First-principles data

[DFT-r2SCAN] Ni2Ga3 (P-3m1): cell volume per atom = 14 Å^3/atom [observed: volume 13.89 Å³/atom (diffraction)]
[DFT-PBE] Mg6SeTe5 (P3m1): cell volume per atom = 33 Å^3/atom
[DFT-PBE] Fe3NiB4 (Pm), (010) biaxial strain, ε = +1.6%: cell volume per atom = 8 Å^3/atom
[DFT-PBEsol] Ga3AlN4 (Amm2): cell volume per atom = 11 Å^3/atom
[DFT-PBE] HfZr2TiSi4 (Pm), -2% biaxial strain in the (001) plane: cell volume per atom = 16 Å^3/atom
[PBE+D3] Sn3SSe5 (R3), +1.5% biaxial strain in the (0001) plane: cell volume per atom = 27 Å^3/atom
[DFT-PBE] wolframite-type ScTaO4 (P2/c), -0.5% uniaxial strain along [100]: cell volume per atom = 12 Å^3/atom
[DFT-PBE] KBiSn2O6 (Amm2), -1% uniaxial strain along [010]: cell volume per atom = 14 Å^3/atom
[rev-vdW-DF2] Mo3SnS8 (P-6m2), (0001) biaxial strain, ε = +1%: cell volume per atom = 19 Å^3/atom
[GFN1-xTB (tight binding)] WSSe (R3m), (0001) biaxial strain, ε = +1.5%: cell volume per atom = 18 Å^3/atom
[DFT-PBEsol] ordered Si0.5Ge0.5 (R-3m), (0001) biaxial strain, ε = +0.75%: cell volume per atom = 22 Å^3/atom
[PET-OMAD-S (machine-learned potential)] LiAsF6 (R-3), -2% uniaxial strain along [11-20]: cell volume per atom = 12 Å^3/atom
[EAM (force field)] Fe5Co3 (Im-3m): cell volume per atom = 11 Å^3/atom
[PET-OMat-S (machine-learned potential)] Mn2FeCuSb2 (R3m): cell volume per atom = 18 Å^3/atom
[DFT-r2SCAN] chalcopyrite BeSiN2 (I-42d): cell volume per atom = 8 Å^3/atom [observed: BeSiN2 (Pna21): volume 8.36 Å³/atom (diffraction)]
[Stillinger-Weber (force field)] ordered Cd0.5Zn0.5Se (R3m), (0001) biaxial strain, ε = +1%: cell volume per atom = 25 Å^3/atom
[DFT-PBEsol] SiSn (P63/mmc): cell volume per atom = 22 Å^3/atom
[SevenNet-l3i5 (machine-learned potential)] Hf2ZrO6 (I4/mmm): cell volume per atom = 11 Å^3/atom
[DFT-PBE] RuRhAl2 (Pm): cell volume per atom = 13 Å^3/atom
[MACE-MPA-0 (machine-learned potential)] YCrO3 (Pnma) (remark: not the ground state): cell volume per atom = 11 Å^3/atom
[DFT-PBEsol] SnTiN2 (R-3m), under 15 GPa pressure: cell volume per atom = 11 Å^3/atom
[DFT-PBEsol] SrAg2Si2 (I4/mmm), +1% biaxial strain in the (001) plane: cell volume per atom = 20 Å^3/atom [observed: unstrained SrAg2Si2 (I4/mmm): volume 20.11 Å³/atom (diffraction)]
[DFT-PBE] Ta3Hf4ZrSi8 (Pmm2): cell volume per atom = 17 Å^3/atom
[GFN1-xTB (tight binding)] Co3IrSi4 (R3): cell volume per atom = 12 Å^3/atom